Simulation summary

Within PBE0@PBE, a two-dimensional crystal of ordered Sn0.5Ge0.5S (at the lattice parameters of SnGeSe2) is found to have a calculated smallest direct gap of 2.861 eV. Experiment gives Ba0.5Sr0.5TiO3 (alloy, Pm-3m) a smallest direct gap of 3.96 eV (film, optical transmittance). ordered Ba0.5Sr0.5TiO3 (Amm2, No. 38) was studied in PBEsol, where its calculated smallest direct gap equals 2.236 eV. ordered In0.25Ga0.5Al0.25Sb (Pm, No. 6) was studied in GW (G0W0 from PBEsol), where its calculated smallest direct gap equals 0.784 eV. Experimentally, unstrained GaAs (zincblende, F-43m) has a band gap of 1.4 eV. wurtzite gallium monoarsenide (P6_3mc, No. 186) (at the lattice parameters of AlAs) was studied in PBEsol, where its calculated smallest direct gap equals 0.366 eV. As measured, SiO2 (P42/mnm) has an optical gap of 8.75 eV (single crystal, 290 K, optical absorption threshold). Within PBE0, alpha-cristobalite silicon(IV) oxide is found to have a calculated smallest direct gap of 8.086 eV. Within GW (G0W0 from PBE), wurtzite Si0.5Ge0.5 (P6_3mc, No. 186) (under 2 GPa pressure) is found to have a calculated smallest direct gap of 1.170 eV. CuCoTiO4 (Imma, No. 74) (-1% equibiaxial strain in (001)) was studied in PBEsol, where its calculated smallest direct gap equals 0.558 eV. dimagnesium titanate (Fd-3m, No. 227) (at the lattice parameters of Mg2SiO4) was studied in PBEsol, where its calculated smallest direct gap equals 4.811 eV. LaY5O9 (Cm, No. 8) was studied in HSE06@PBE, where its calculated smallest direct gap equals 5.749 eV. In experiments on GeO2 (P42/mnm), the band gap is 4.6 eV (rutile, single crystal, spectroscopic ellipsometry). rutile germanium(IV) oxide (P4_2/mnm, No. 136) (initial symmetry Pnnm) was studied in HSE06@PBE, where its calculated smallest direct gap equals 2.955 eV. When Sb2SeTe2 (alloy, R-3m) is measured, the band gap is 0.42 eV (98 K, FTIR). Within r²SCAN, Sb2SeTe2 (Cm, No. 8) is found to have a calculated smallest direct gap of 0.234 eV. Within LDA, cubic potassium metaniobate (under uniaxial strain of -1.2% in the [111] direction) is found to have a calculated smallest direct gap of 2.076 eV.